With DFT-r2SCAN, we obtain for Ag2Se (P212121) (-0.75% biaxial strain in the (001) plane) a volume per atom of 20.1 Å³/atom. In experiments on unstrained Ag2Se (P212121), the volume is 19.86 Å³/atom (290 K, diffraction).
With PBE0@PBE, we obtain for MoSeTe (P3m1) ((0001) biaxial strain, ε = +1.5%) a calculated minimum vertical band gap of 1.739 eV.
Calculations on La4Ni3O10 (I4/mmm) with DFT-PBE (remark: doubtful) yield a maximum site-projected spin moment of 0.003 μ_B.
With DFT-PBEsol, we obtain for α-GaN (using the AlN cell parameters) a static dielectric constant κ of 9.3. Measurements on unstrained GaN (P63mc) find a static permittivity of 9 (300 K).
With DFT-PBEsol, we obtain for CdGeP$_2$ (R3m) ((0001) biaxial strain, ε = +3%) a cell length a of 4.131 Å, a c-axis lattice parameter of 19.26 Å, a crystal density of 4.322 g/cm³, an average nearest-neighbor distance of 2.388 Å, a smallest first-neighbour distance of germanium of 2.265 Å and a first-shell Ge bond distance (max.) of 2.534 Å. In the lab, unstrained CdGeP2 (chalcopyrite, I-42d) shows a density of 4.48 g/cm³.
Calculations on C15 NbCo$_2$ (Fd$\bar{3}$m) ((001) biaxial strain, ε = +3%) with DFT-PBE yield a volume per atom of 13.1 Å³/atom. Experimentally, unstrained NbCo2 (Fd-3m) has a volume of 12.95 Å³/atom (diffraction).
Calculations on gamma-AlH$_3$ (uniaxial strain ε = +1% along [100]) with RPBE yield a volume per atom of 10.1 Å³/atom. Experiment gives unstrained AlH3 (Pnnm) a volume of 9.52 Å³/atom (293 K, diffraction).
Calculations on Cs$_2$TlFeF$_6$ (Fm$\bar{3}$m) ([110], [001] shear strain component = +3.38%) with DFT (LDA) yield a maximum site-projected spin moment of 4.078 μ_B, a strain energy of 0.686 meV/atom and a tangential stress of 0.364 GPa.
With DFT-PBEsol, we obtain for HgZnSeTe (Amm2) a cell length a of 5.347 Å, a unit-cell edge length b of 5.652 Å, a c-axis lattice parameter of 6.579 Å, a crystal density of 7.894 g/cm³ and an average nearest-neighbor distance of 2.597 Å.
Calculations on PdSi$_2$ (I4/mcm) with DFT-PBEsol yield a crystal density of 6.134 g/cm³, an average nearest-neighbor distance of 2.449 Å, a cell length a of 5.750 Å, a c-axis lattice parameter of 5.325 Å and a mean distance d$_{avg}$ of the 15 nearest atoms from the Si site of 2.935 Å.
Calculations on InGa$_3$AlP$_5$ (R3m) with DFT-PBE yield a formation energy of -0.40 eV atom⁻¹.
Calculations on PtFe (R-3m) (+4.5% shear strain between [0001] and [1-100]) with DFT-PBE yield an average nearest-neighbor distance of 2.669 Å, a smallest first-neighbour distance of iron of 2.669 Å and a first-shell Fe bond distance (max.) of 2.756 Å.